DFT results

PET-OMAD-S (machine-learned potential) run on CaGaGeH [P3m1, no. 156] finished: C44 = 33.58 GPa, ν_H = 0.244, polycrystalline longitudinal elastic wave velocity v_l = 4.682 km/s, v_t (polycrystal) = 2.724 km/s, θ_D^el = 350.4 K
PET-OMat-S (machine-learned potential) run on GaIn2As2Sb [I-4m2, no. 119] finished: C44 = 30.55 GPa, ν_H = 0.287, H_V (empirical estimate) = 3.503 GPa, polycrystalline longitudinal elastic wave velocity v_l = 3.828 km/s, v_t (polycrystal) = 2.091 km/s, θ_D^el = 224.0 K
PET-MAD-S 1.6 (machine-learned potential) run on IrCu [P-6m2] finished: C44 = 67.98 GPa, ν_H = 0.316, polycrystalline longitudinal elastic wave velocity v_l = 4.633 km/s, v_t (polycrystal) = 2.402 km/s, θ_D^el = 338.8 K
GGA-PBEsol run on scheelite-type SrWO4 finished: C44 = 31.25 GPa, max. Γ phonon freq. (computed cell) = 912.2 cm^-1, ν_H = 0.305, polycrystalline longitudinal elastic wave velocity v_l = 4.223 km/s, v_t (polycrystal) = 2.235 km/s, θ_D^el = 305.0 K
PET-OMAD-S (machine-learned potential) run on Ga2InP3 [P3m1, no. 156] finished: C44 = 31.64 GPa, ν_H = 0.283, H_V (empirical estimate) = 5.510 GPa, polycrystalline longitudinal elastic wave velocity v_l = 5.235 km/s, v_t (polycrystal) = 2.881 km/s, θ_D^el = 341.9 K
PET-OMAD-S (machine-learned potential) run on TaTiC [P3m1] (remark: doubtful: the cell is unstable against strain in DFT) finished: C44 = 68.16 GPa, ν_H = 0.276, polycrystalline longitudinal elastic wave velocity v_l = 5.507 km/s, v_t (polycrystal) = 3.063 km/s, θ_D^el = 429.9 K
PET-OMAD-S (machine-learned potential) run on ScYGaN3 [P3m1] finished: C44 = 71.75 GPa, ν_H = 0.328, polycrystalline longitudinal elastic wave velocity v_l = 6.946 km/s, v_t (polycrystal) = 3.512 km/s, θ_D^el = 518.2 K
GGA-PBEsol run on O3-NaCoO2 [R-3m, no. 166] finished: C44 = 76.85 GPa, max. Γ phonon freq. (computed cell) = 576.9 cm^-1, ν_H = 0.246, polycrystalline longitudinal elastic wave velocity v_l = 7.366 km/s, v_t (polycrystal) = 4.276 km/s, θ_D^el = 672.4 K
GGA-PBEsol run on TaNb [Pm-3m] finished: C44 = 46.99 GPa, Drude ħω_p (rms average over x, y and z) = 9.200 eV, orientation-averaged ρλ product = 3.971 10⁻¹⁶ Ω m², ν_H = 0.378, polycrystalline longitudinal elastic wave velocity v_l = 4.516 km/s, v_t (polycrystal) = 1.997 km/s
PET-OMAD-S (machine-learned potential) run on rhombohedral Al4C3, under 15 GPa finished: C44 = 110.8 GPa, ν_H = 0.276, polycrystalline longitudinal elastic wave velocity v_l = 10.76 km/s, v_t (polycrystal) = 5.983 km/s, θ_D^el = 902.9 K
PET-OMAD-S (machine-learned potential) run on AgAl [I41/amd] finished: C44 = 13.53 GPa, ν_H = 0.403, polycrystalline longitudinal elastic wave velocity v_l = 4.261 km/s, v_t (polycrystal) = 1.716 km/s, θ_D^el = 229.0 K
GGA-PBEsol run on TiPtAl2 [P3m1, no. 156] finished: C44 = 53.56 GPa, ν_H = 0.324, polycrystalline longitudinal elastic wave velocity v_l = 5.071 km/s, v_t (polycrystal) = 2.585 km/s, θ_D^el = 345.9 K
r²SCAN run on CaPd [Pm-3m], on the lattice of CaCd finished: C44 = 7.92 GPa, Drude ħω_p (rms average over x, y and z) = 4.412 eV, orientation-averaged ρλ product = 19.50 10⁻¹⁶ Ω m², ν_H = 0.215, polycrystalline longitudinal elastic wave velocity v_l = 2.621 km/s, v_t (polycrystal) = 1.579 km/s
PET-OMAD-S (machine-learned potential) run on CuPt-type In0.5Al0.5P finished: C44 = 29.39 GPa, ν_H = 0.299, H_V (empirical estimate) = 5.118 GPa, polycrystalline longitudinal elastic wave velocity v_l = 5.651 km/s, v_t (polycrystal) = 3.024 km/s, θ_D^el = 354.5 K
PET-OMAD-S (machine-learned potential) run on TiAgAl2 [P4/mmm] finished: C44 = 70.09 GPa, ν_H = 0.295, polycrystalline longitudinal elastic wave velocity v_l = 5.650 km/s, v_t (polycrystal) = 3.047 km/s, θ_D^el = 404.2 K
PET-OMAD-S (machine-learned potential) run on ε-ZrH2 [I4/mmm, no. 139], under 15 GPa finished: C44 = 39.44 GPa, ν_H = 0.395, polycrystalline longitudinal elastic wave velocity v_l = 6.142 km/s, v_t (polycrystal) = 2.556 km/s, θ_D^el = 428.2 K
PET-OMat-S (machine-learned potential) run on MoVC [P3m1] finished: C44 = 84.03 GPa, ν_H = 0.288, polycrystalline longitudinal elastic wave velocity v_l = 7.214 km/s, v_t (polycrystal) = 3.934 km/s, θ_D^el = 574.3 K
GGA-PBEsol run on chalcopyrite CuInTe2, under 1.5 GPa finished: C44 = 28.68 GPa, ν_H = 0.341, polycrystalline longitudinal elastic wave velocity v_l = 3.708 km/s, v_t (polycrystal) = 1.822 km/s, θ_D^el = 198.7 K; vs experiment: CuInTe2 (I-42d) at ambient pressure: longitudinal speed of sound 3.516 km/s (polycrystal, 295 K, ultrasonic pulse-echo), transverse speed of sound 1.853 km/s (polycrystal, 295 K, ultrasonic pulse-echo); CuInTe2 (chalcopyrite, I-42d) at ambient pressure: Debye temperature 195 K (calorimetric, 0 K value, low-temperature specific heat); CuInTe2 (I-42d) at ambient pressure: Poisson's ratio 0.313
PET-OMAD-S (machine-learned potential) run on ordered Ga0.75Al0.25Sb [R3m, no. 160] finished: C44 = 23.73 GPa, ν_H = 0.264, H_V (empirical estimate) = 4.078 GPa, polycrystalline longitudinal elastic wave velocity v_l = 4.012 km/s, v_t (polycrystal) = 2.271 km/s, θ_D^el = 245.7 K
GGA-PBEsol run on AgCu2Sn [P-6m2, no. 187] finished: C44 = 25.42 GPa, Drude ħω_p (rms average over x, y and z) = 8.138 eV, in-plane Drude plasma frequency = 8.275 eV, intraband plasma energy for polarisation parallel to the c axis = 7.857 eV, orientation-averaged ρλ product = 7.884 10⁻¹⁶ Ω m², product of resistivity and electron mean free path in the ab plane = 7.821 10⁻¹⁶ Ω m²
PET-OMAD-S (machine-learned potential) run on SrAu2Si2 [I4/mmm] finished: C44 = 53.63 GPa, ν_H = 0.298, polycrystalline longitudinal elastic wave velocity v_l = 4.044 km/s, v_t (polycrystal) = 2.168 km/s, θ_D^el = 268.4 K
GGA-PBEsol run on Ta2VN3 [P-6] finished: C44 = 179.8 GPa, Drude ħω_p (rms average over x, y and z) = 2.810 eV, in-plane Drude plasma frequency = 2.806 eV, intraband plasma energy for polarisation parallel to the c axis = 2.816 eV, orientation-averaged ρλ product = 30.96 10⁻¹⁶ Ω m², product of resistivity and electron mean free path in the ab plane = 29.74 10⁻¹⁶ Ω m²
PET-OMAD-S (machine-learned potential) run on AlB2-type YB2 [P6/mmm, no. 191], under 8 GPa finished: C44 = 169.0 GPa, ν_H = 0.169, polycrystalline longitudinal elastic wave velocity v_l = 8.389 km/s, v_t (polycrystal) = 5.296 km/s, θ_D^el = 773.5 K
SevenNet-l3i5 (machine-learned potential) run on MgGeO2 [R-3m, no. 166] finished: C44 = 54.28 GPa, ν_H = 0.360, polycrystalline longitudinal elastic wave velocity v_l = 7.509 km/s, v_t (polycrystal) = 3.512 km/s, θ_D^el = 521.3 K
SevenNet-l3i5 (machine-learned potential) run on WTiN [R3m, no. 160] finished: C44 = 37.91 GPa, ν_H = 0.386, polycrystalline longitudinal elastic wave velocity v_l = 5.256 km/s, v_t (polycrystal) = 2.268 km/s, θ_D^el = 333.7 K
GGA-PBEsol run on CaCP2 [R-3m, no. 166] finished: C44 = -1.91 GPa
GGA-PBEsol run on HfPdSi [F-43m, no. 216] finished: C44 = 83.57 GPa, ν_H = 0.322, polycrystalline longitudinal elastic wave velocity v_l = 5.061 km/s, v_t (polycrystal) = 2.596 km/s, θ_D^el = 330.4 K
PET-OMAD-S (machine-learned potential) run on hcp Ag [P63/mmc] finished: C44 = 35.34 GPa, ν_H = 0.341, polycrystalline longitudinal elastic wave velocity v_l = 3.966 km/s, v_t (polycrystal) = 1.949 km/s, θ_D^el = 255.2 K; vs experiment: Ag (Fm-3m): longitudinal speed of sound 3.6 km/s (isotropic), transverse speed of sound 1.61 km/s (isotropic); Ag (fcc, Fm-3m): Poisson's ratio 0.37 (298 K), Debye temperature 215 K (298 K)
GGA-PBEsol run on rock-salt NbC [Fm-3m], at 4 GPa finished: C44 = 184.8 GPa, ν_H = 0.224, polycrystalline longitudinal elastic wave velocity v_l = 8.968 km/s, v_t (polycrystal) = 5.351 km/s, θ_D^el = 796.0 K; vs experiment: NbC (Fm-3m) at ambient pressure: Debye temperature 761 K (calorimetric, per gram-atom of alloy, low-temperature heat capacity); NbC (fcc, Fm-3m) at ambient pressure: Poisson's ratio 0.21; NbC (rock salt, Fm-3m) at ambient pressure: C44 150 GPa (single crystal)
SevenNet-l3i5 (machine-learned potential) run on ZrVC2 [P4/mmm, no. 123] finished: C44 = 120.3 GPa, ν_H = 0.229, polycrystalline longitudinal elastic wave velocity v_l = 8.485 km/s, v_t (polycrystal) = 5.029 km/s, θ_D^el = 739.4 K
GGA-PBEsol run on Heusler LiIrGa2, under 12 GPa finished: C44 = 108.6 GPa, ν_H = 0.384
GGA-PBEsol run on ordered Si0.5Ge0.5 [P-6m2, no. 187], +2.4% equibiaxial strain in (0001) finished: C44 = 42.21 GPa, strain energy = 14.28 meV per atom, average in-plane stress (tensile positive) = 4.370 GPa, ν_H = 0.189, polycrystalline longitudinal elastic wave velocity v_l = 6.035 km/s, v_t (polycrystal) = 3.739 km/s